Calculated properties

hexagonal Ni3Sn / SevenNet-0 (machine-learned potential) / atomic volume 12.9 A^3/atom [expt.: volume 12.89 Å³/atom (diffraction)]
AlIn2GaTe2Se2 in C2 / AM05 / atomic volume 28.3 A^3/atom
ordered Mg0.5Zn0.5SnO3 in R3, No. 146 / PBEsol / atomic volume 11.4 A^3/atom
Ga6TeSe5 in Cm, No. 8 / r2SCAN+D3(BJ) / atomic volume 25.5 A^3/atom
Bi2Cl5F in I4/mmm, No. 139 / PET-MAD-S 1.6 (machine-learned potential) / atomic volume 36.1 A^3/atom
BaSrSbVO6 in Pm, No. 6 / PET-OMat-S (machine-learned potential) (remark: doubtful: it relaxed to a cell whose proportions differ from the given one's by over 8%) / atomic volume 17.3 A^3/atom
Au2PbPSb in Amm2 / PET-OMAD-S (machine-learned potential) / atomic volume 25.1 A^3/atom
CoNiAs2 in P-3m1, No. 164 / SevenNet-l3i5 (machine-learned potential) / atomic volume 14.1 A^3/atom
ordered YGaAl0.5In0.5N3 in P1, No. 1 / PET-MAD-S 1.6+D3(BJ) (machine-learned potential) / atomic volume 13.6 A^3/atom
LiBiO3 in R-3c, No. 167 / PBEsol / atomic volume 12.0 A^3/atom
WSSe in R3m, No. 160 / CHGNet 0.3.0+D3(BJ) (machine-learned potential) / atomic volume 18.6 A^3/atom
CsBiF4 in R-3m, No. 166 / SevenNet-0 (machine-learned potential) / atomic volume 20.3 A^3/atom
PbSnS2 in C2/m / PET-OMat-S (machine-learned potential) / atomic volume 26.0 A^3/atom
TlInF6 in R-3, No. 148 / PBE / atomic volume 16.8 A^3/atom
2H-SnS2 in P-3m1 / LDA / atomic volume 21.6 A^3/atom
CaZrTe3 in Pnma, No. 62 / PBEsol (remark: doubtful) / atomic volume 29.8 A^3/atom